## paratellurite (tellurium(IV) oxide), substitutional Cr impurity at the Te site, 1 in 8
PBEsol results
remark: doubtful: two programs disagree under PBEsol
largest single-site spin moment (m_max): 1.506 μ_B

## orthorhombic copper(II) metasilicate (CuSiO3) [No. 51]
AK13 results
remark: not the ground state
largest single-site spin moment (m_max): 0.685 μ_B

## rhombohedral Mg2PbMnO6 [No. 146]
LDA results
largest single-site spin moment (m_max): 2.900 μ_B

## tetragonal NpOI [No. 129], freestanding sheet, 2 layers
rVV10+SOC results
largest single-site spin moment (m_max): 3.604 μ_B
magnitude of the largest atomic orbital magnetic moment: 2.891 μ_B

## rhombohedral CsCrSe2 (11-20) [No. 166], 5.8 Å film
r2SCAN+rVV10 results
largest single-site spin moment (m_max): 3.248 μ_B

## triclinic AlSeO4F [No. 2], neutral F vacancy, 28-atom cell
WC results
remark: doubtful: the cell, or its vacuum, may be too small for this result
largest single-site spin moment (m_max): 0.309 μ_B

## double perovskite La2ZnIrO6
HSE12s results
largest single-site spin moment (m_max): 0.611 μ_B
experimental value: ordered moment = 0.87 μB (monoclinic double perovskite, for Ir, 1.8 K, neutron powder diffraction)

## trigonal Mg5Zn3O8 [No. 156], substitutional Li impurity at the Mg site (site 1 of 5), 1 in 15
r2SCAN results
largest single-site spin moment (m_max): 0.109 μ_B